Calculated properties

Calculations on Cr4Sr3BaO12 in P1 with r²SCAN yield a net magnetic moment μ of 0.40 Bohr magnetons per atom.
With PBEsol+U, we obtain for Sr2Mn2O5 in Pbam (remark: not the ground state) a net magnetic moment μ of 0.89 Bohr magnetons per atom.
Measurements on unstrained ZnCr2S4 (Fd-3m) find a saturation moment per atom of 0.8571 μB (single crystal, in a saturating field, 1.5 K, pulsed-field magnetisation). With GGA-PBEsol, we obtain for spinel ZnCr2S4 in Fd-3m (on the lattice of ZnAl2S4) a net magnetic moment μ of 0.86 Bohr magnetons per atom.
Calculations on RuTiSr2O6 in I4/m ((001) plane strained biaxially by +0.8%) with GGA-PBE yield a net magnetic moment μ of 0.20 Bohr magnetons per atom.
Calculations on AuNiO2 in P63/mmc with GGA-PBE yield a net magnetic moment μ of 0.23 Bohr magnetons per atom.
Calculations on a freestanding sheet of MnCdCl4 (εyy = +2%, other strain components zero, y in-plane and ⊥ shortest lattice vector) with GGA-PBE yield a net magnetic moment μ of 0.83 Bohr magnetons per atom.
Calculations on Ni4Mn4Co4Cu3Fe in I4mm (at p = 5 GPa) with r²SCAN yield a net magnetic moment μ of 1.58 Bohr magnetons per atom.
Calculations on NiBe3NaF9 in P-6c2 with r²SCAN yield a net magnetic moment μ of 0.14 Bohr magnetons per atom.